Computed values

DFT (r2SCAN) gives InAu<sub>3</sub>Se<sub>2</sub> in Pmmm, No. 47 (remark: doubtful: it includes the strain energy of another functional's geometry) a formation energy of 0.28 eV per atom. PBE+D3(BJ) gives LiAlS2 in R3m a formation energy of -1.26 eV per atom. r2SCAN+rVV10 gives MnAg<sub>2</sub>Sn in Fm-3m, No. 225 a formation energy of 0.06 eV per atom. DFT (r2SCAN) predicts that Li<sub>2</sub>HN in R3m, No. 160 (remark: doubtful) has a formation energy of -0.50 eV per atom. As measured, Li2HN (cubic) has a formation enthalpy of -221 kJ/mol (298 K). SevenNet-0 (machine-learned potential) gives La<sub>4</sub>InSnGe<sub>4</sub> in P4/m, No. 83 a formation energy of -0.83 eV per atom. PET-OMAD-S (machine-learned potential) gives Tl<sub>2</sub>PbSe<sub>3</sub> in C2/m, No. 12 a formation energy of -0.34 eV per atom. DFT-PBE predicts that SnRuSr₂O₆ in I4/m has a formation energy of -1.94 eV per atom. DFT (LDA) predicts that B3 AlP has a formation energy of -0.60 eV per atom. In experiments on AlP (F-43m), the formation enthalpy is -39.8 kcal/mol (298 K). PET-OMAD-S (machine-learned potential) gives Sn<sub>2</sub>CGe in Pmm2, No. 25 a formation energy of 0.58 eV per atom. r2SCAN+rVV10 predicts that InSb<sub>3</sub>Se<sub>3</sub>Te<sub>3</sub> in R3m, No. 160 (remark: doubtful: it includes the strain energy of another functional's geometry) has a formation energy of -0.25 eV per atom. DFT (r2SCAN) predicts that Ta<sub>2</sub>CSi in Pmmn, No. 59 has a formation energy of -0.34 eV per atom. DFT-PBEsol predicts that CaAl<sub>2</sub> in I4/mmm, No. 139 has a formation energy of -0.13 eV per atom. In experiments on CaAl2 (Fd-3m), the formation enthalpy is -100 kJ/mol. PET-OMat-S (machine-learned potential) predicts that Sc<sub>5</sub>Ru<sub>3</sub> in P6<sub>3</sub>/mcm, No. 193 has a formation energy of -0.43 eV per atom. PBE+U gives Gd<sub>8</sub>CoGa<sub>3</sub> in P6<sub>3</sub>mc, No. 186 a formation energy of -0.33 eV per atom. PET-MAD-S 1.6 (machine-learned potential) predicts that MgCu<sub>3</sub>S<sub>2</sub>Se<sub>2</sub> in P3m1, No. 156 has a formation energy of -0.54 eV per atom. DFT (r2SCAN) gives ZrSiO<sub>4</sub> in Pmma, No. 51 a formation energy of -3.19 eV per atom. Measurements on ZrSiO4 (phase not stated) find a formation enthalpy of -484 kcal/mol (298 K). LAK predicts that AlB<sub>3</sub>As<sub>4</sub> in C2/m, No. 12 (remark: doubtful: it includes the strain energy of another functional's geometry) has a formation energy of 0.04 eV per atom. DFT (r2SCAN) predicts that TiTaNb<sub>2</sub>Rh<sub>4</sub> in Amm2, No. 38 (remark: doubtful: it includes the strain energy of another functional's geometry) has a formation energy of -0.57 eV per atom. DFT-PBEsol gives MgCuO2 in P-6m2 a formation energy of -1.65 eV per atom. vdW-DF-cx gives WHfS<sub>2</sub>Se<sub>2</sub> in P3m1, No. 156 (remark: doubtful: it includes the strain energy of another functional's geometry) a formation energy of -0.98 eV per atom. DFT-PBE predicts that Pb2InNbO6 in P4/mmm has a formation energy of -1.73 eV per atom. PW91 gives Mg4CdZnAs4 in Pm (remark: doubtful: it includes the strain energy of another functional's geometry) a formation energy of -0.47 eV per atom. DFT-PBE predicts that Zr3CN2 in P-3m1 (remark: doubtful) has a formation energy of -1.51 eV per atom. PET-OMat-S (machine-learned potential) predicts that Pb2Hg6SeSTe6 in R3m has a formation energy of -0.16 eV per atom. DFT (LDA) predicts that YAu<sub>4</sub>In in F-43m, No. 216 has a formation energy of -0.48 eV per atom. DFT-PBE predicts that ordered Hf<sub>0.25</sub>Ti<sub>0.75</sub>Si<sub>0.5</sub>Ge<sub>0.5</sub> in Pmm2, No. 25 has a formation energy of -0.45 eV per atom. revTPSS predicts that Pt<sub>3</sub>In<sub>7</sub> in Im-3m, No. 229 (remark: doubtful: it includes the strain energy of another functional's geometry) has a formation energy of -0.41 eV per atom. PBE+D3(BJ) predicts that ScB<sub>7</sub>N<sub>8</sub> in P-6m2, No. 187 has a formation energy of -0.32 eV per atom. PET-OMat-S (machine-learned potential) gives ordered PbSnSe<sub>1.5</sub>S<sub>0.5</sub> in I4/mmm, No. 139 a formation energy of -0.49 eV per atom. PBE+rVV10L gives 24R-SiC in R3m (remark: doubtful: it includes the strain energy of another functional's geometry) a formation energy of -0.27 eV per atom. Measurements on SiC (β, cubic, F-43m) find a formation enthalpy of -65.3 kJ/mol (298 K). DFT (LDA) gives BP in P-6m2, No. 187 (initial structure: WC type) a formation energy of 0.83 eV per atom. When BP (F-43m) is measured, the formation enthalpy is -115 kJ/mol, or -0.598 eV per atom (give or take 0.024, from β-rhombohedral boron and white phosphorus, at 298 K, by fluorine combustion calorimetry). SevenNet-l3i5 (machine-learned potential) gives TaW<sub>2</sub>N<sub>3</sub> in P-3m1, No. 164 a formation energy of -0.26 eV per atom.